DFT results

hexagonal KLuPo2 (P63/mmc)
functional: DFT-PBEsol
lowest optical phonon at the zone centre (negative if imaginary): 21.07 cm⁻¹
mean electronic relative permittivity: 8.386
long-wavelength refractive index (mean over directions): 2.896

trigonal Al6AsN5 (P31m)
functional: PET-OMat-S+D3(BJ) (machine-learned potential)
shear modulus (Hill average): 92.84 GPa
Young's modulus (Hill average): 234.2 GPa
highest zone-centre vibration of the computed cell: 718.2 cm⁻¹
energy of mixing from AlN and AlAs in the P63mc structure: 162.4 meV/atom
Poisson's ratio (Hill average): 0.262
longitudinal speed of sound in a polycrystal: 8.969 km/s

Sc2AuAl (P4/mmm)
functional: DFT-PBEsol
density of states within about 0.2 eV of the Fermi level: 0.659 states/eV per atom
mean Fermi velocity: 3.394 10⁵ m/s
Drude plasma energy (mean over directions): 3.939 eV
Drude plasma energy (in the basal plane): 3.694 eV
Drude plasma energy (along c): 4.388 eV
resistivity times mean free path, ρλ (mean over directions): 15.04 10⁻¹⁶ Ω m²

fluorite-type SrCl2 (Fm-3m), +2.4% biaxial strain in the (111) plane
functional: evGW0@r2SCAN
calculated band gap: 7.96 eV
expt.: unstrained SrCl2 (Fm-3m): band gap = 7.5 eV (Cl K and L2)

Sc2BN3 (C2/m)
functional: DFT-HSE06
formation energy: -1.05 eV/atom

rhombohedral C3GeSi10 (R3m)
functional: GFN1-xTB (tight binding)
volume: 17.3 Å³/atom

cubic ZrRu3B (Pm-3m)
functional: PBEsol+DMFT
largest lasting moment of a d shell in the paramagnet: 0.098 μB
largest instantaneous moment of a d shell: 1.489 μB
mass enhancement of the quasiparticles: 1.180

triclinic AuSeCl (P-1), on the lattice of AuSCl
functional: HSE06+D3(BJ)
calculated smallest direct gap: 1.357 eV

orthorhombic ordered W0.5Mo0.5Si0.5Ge1.5 (Amm2)
functional: DFT-r2SCAN
formation energy: -0.07 eV/atom

orthorhombic TaRuAgNi (Pmmm)
functional: DFT-PBEsol
formation energy: -0.04 eV/atom

monoclinic AlSe (C2/m)
functional: HSE06+D3(BJ)
remark: doubtful: it includes the strain energy of another functional's geometry
energy relative to the R3m structure: 65.69 meV/atom

tetragonal AgTlS (P4/nmm)
functional: rev-vdW-DF2
volume: 23.4 Å³/atom